MACE-MPA-0 (machine-learned potential) gives GdSc4 [I4/mmm] (remark: not the ground state) a compression modulus of 46 GPa. MACE-MPA-0 (machine-learned potential) predicts that Fe2AlSi [P4/mmm] has a ΔHf of -0.5 eV/atom. DSH+SOC gives Ga5BN6 [P3m1] a computed energy band gap of 3.8 eV. r²SCAN+rVV10 predicts that r-BS [R-3m] has a crystallographic density Dx of 2.602 g/cm^3, an average nearest-neighbor distance of 1.823 Å, an a-axis lattice constant of 3.049 Å, a c-axis lattice parameter of 20.39 Å and a mean B-site bond distance (CN = 4) of 1.885 Å. Experiment gives it a = 3.059, c = 20.371 Å (rhombohedral r-BS, hexagonal setting, powder X-ray diffraction). HSE06 gives Ga5PAs3Sb [R3m] a mean atomic volume of 24 Å³/atom. OFR2 gives TiCu3 [Pmmn] (-3% strain along [010], no Poisson relaxation) a density of states within about 0.2 eV of the Fermi energy of 0.639 states/eV per atom. HSE06 gives LuTiGe [P4/nmm] a ΔHf of -0.8 eV/atom. r2SCAN predicts that Ge4SSeTe2 [R3m] has a hole effective mass mh* harmonically averaged over directions of 0.348 m_0. PBEsol predicts that Bi2O2Se [I4/mmm] has a mean atomic volume of 18 Å³/atom. In experiments on it, the volume is 18.49 Å³/atom (diffraction). r2SCAN predicts that ScAuGe [F-43m] has an a-axis lattice constant of 6.238 Å, a crystallographic density Dx of 8.605 g/cm^3, an average nearest-neighbor distance of 2.701 Å, a minimum first-shell distance around Sc of 2.701 Å and a maximum distance from Sc to its first-shell neighbors of 2.701 Å. PBEsol predicts that Y5N [C2/m] has a computed energy band gap of 0.0 eV. PBEsol gives Nb4TiN5 [Amm2] a crystallographic density Dx of 7.802 g/cm^3, an average nearest-neighbor distance of 2.191 Å, an a-axis lattice constant of 2.821 Å, a lattice parameter b of 14.60 Å, a c-axis lattice parameter of 5.059 Å and a mean Ti-site bond distance (CN = 6) of 2.177 Å.